{"compound": "cubic LaOF", "space_group": "F-43m, no. 216", "method": "PBE", "remark": "doubtful: it includes the strain energy of another functional's geometry", "relative energy E_rel (reference: R-3m structure) [meV per atom]": 55.76}
{"compound": "WMoSe3Te", "space_group": "P3m1", "system": "+2% biaxial strain in the (0001) plane", "method": "HSE06", "calculated E_gap [eV]": 0.31}
{"compound": "Al1 Ga3 N3 Sb1", "space_group": "P3m1, no. 156", "method": "rev-vdW-DF2", "volume per atom [Å3/atom]": 15.1}
{"compound": "Pt1 S4 Zr1", "space_group": "C2/m, no. 12", "system": "uniaxially strained by +0.8% along [001]", "method": "rVV10", "distance from zirconium to the furthest atom in its first coordination sphere [Å]": 2.605, "mean transverse strain ε_trans [%]": -0.219}
{"compound": "As1 Fe1 S1", "space_group": "P2_1/c, no. 14", "method": "LDA", "remark": "doubtful", "effective mass of electrons [mₑ]": 2.95}
{"compound": "ordered Cd0.25Zn0.75Se", "space_group": "Pmm2, no. 25", "system": "+2.4% biaxial strain parallel to (100)", "method": "PBE", "effective mass of electrons [mₑ]": 0.07}
{"compound": "GeO2", "space_group": "P42/mnm", "system": "on the lattice of TiO2", "experiment": "unstrained GeO2 (rutile, P42/mnm): band gap 4.68 eV (10 K, optical absorption)", "method": "HSE06", "calculated lowest direct band-gap energy E_dir [eV]": 2.110}
{"compound": "ordered Cd0.8Hg0.2Te", "space_group": "I-4, no. 82", "experiment": "Cd0.8Hg0.2Te (alloy, F-43m): band gap 1.05 eV (300 K, optical transmission)", "method": "r2SCAN+rVV10", "calculated lowest direct band-gap energy E_dir [eV]": 0.834}
{"compound": "ordered Cd0.5Zn0.5Se", "space_group": "P-4m2, no. 115", "method": "PBE", "formation energy [eV per atom]": -0.66}
{"compound": "Cd3ZnS4", "space_group": "Pm", "method": "LDA", "m_h* (harmonic average over directions) [mₑ]": 0.313}
{"compound": "In3 N1 Te3", "space_group": "P-62m, no. 189", "system": "cell parameters taken from Sc3NTe3", "method": "r2SCAN", "average DOS within approximately ±0.2 eV of the Fermi level [states/eV per atom]": 0.444}
{"compound": "Co2 Ru1 Ta1", "space_group": "P4/mmm, no. 123", "system": "[001]–[110] shear strain: +4.5%", "method": "LAK", "average DOS within approximately ±0.2 eV of the Fermi level [states/eV per atom]": 0.846, "average v_F [10⁵ m/s]": 3.368, "ΔE vs. the undeformed cell [meV per atom]": 14.50, "shear stress component [GPa]": 7.795}
{"compound": "Cd5SeTe4", "space_group": "I4/mmm", "method": "MACE-MPA-0 (machine-learned potential)", "formation energy [eV per atom]": -0.34}
{"compound": "Nb1 P1", "space_group": "P-6m2, no. 187", "system": "-2.25% equibiaxial strain in (10-10), other strain components zero", "method": "r2SCAN", "average DOS within approximately ±0.2 eV of the Fermi level [states/eV per atom]": 0.259, "average v_F [10⁵ m/s]": 3.532, "ΔE vs. the undeformed cell [meV per atom]": 26.95, "mean biaxial stress (tension positive) [GPa]": -12.14}
{"compound": "Ge1 Nb1 Si1 Zr1", "space_group": "Pmm2, no. 25", "method": "r2SCAN", "formation energy [eV per atom]": -0.41}
{"compound": "Hf1 N4 Nb2 W1", "space_group": "Pmm2, no. 25", "method": "PBEsol", "lattice constant a [Å]": 2.957, "b lattice parameter [Å]": 5.562, "c [Å]": 5.107, "calculated density [g cm⁻³]": 11.95, "mean distance to the closest neighbouring atom [Å]": 2.170, "distance from niobium to the closest atom in its first coordination shell [Å]": 2.182}
{"compound": "ordered Ge1.5Si1.5N4", "space_group": "P-6, no. 174", "system": "-1.5% biaxial strain parallel to (0001)", "method": "HSE06@PBE", "calculated E_gap [eV]": 4.70}
{"compound": "Fe5CoPtNi", "space_group": "P4/mmm", "system": "+1.6% uniaxial strain along [010]", "method": "PBEsol", "c [Å]": 7.233, "calculated density [g cm⁻³]": 10.48, "mean distance to the closest neighbouring atom [Å]": 2.473, "distance from platinum to the closest atom in its first coordination shell [Å]": 2.547, "distance from platinum to the furthest atom in its first coordination sphere [Å]": 2.651, "mean transverse strain ε_trans [%]": -0.716}
{"compound": "ordered W0.5Mo0.5Se2", "system": "2D slab", "method": "GLLB-SC", "m_h* (harmonic average over directions) [mₑ]": 0.501}
{"compound": "La1 O6 Sc2 Y1", "space_group": "P-3m1, no. 164", "method": "PBEsol", "calculated lowest direct band-gap energy E_dir [eV]": 3.300}
{"compound": "Cr1 Cu1 S2", "space_group": "R-3m, no. 166", "system": "uniaxially strained by -2% along [0001]", "experiment": "unstrained Cr1 Cu1 S2 (R3m): volume 16.35 Å³/atom (diffraction)", "method": "MACE-MPA-0 (machine-learned potential)", "volume per atom [Å3/atom]": 18.6}
{"compound": "MgTi2O4 spinel", "space_group": "Fd-3m, no. 227", "system": "-0.8% biaxial strain parallel to (001)", "method": "PBEsol", "average DOS within approximately ±0.4 eV of the Fermi level [states/eV per atom]": 0.564, "ΔE vs. the undeformed cell [meV per atom]": 0.972, "mean biaxial stress (tension positive) [GPa]": -1.651}
{"compound": "ordered ZnSe0.2Te0.8", "space_group": "I-4, no. 82", "method": "PET-OMat-S+D3(BJ) (machine-learned potential)", "formation energy [eV per atom]": -0.43}
{"compound": "Cu3 Pt2", "space_group": "R-3m, no. 166", "system": "+2% equibiaxial strain in (11-20), other strain components zero", "method": "PET-OMat-S (machine-learned potential)", "ΔE vs. the undeformed cell [meV per atom]": 12.90, "mean biaxial stress (tension positive) [GPa]": 7.174}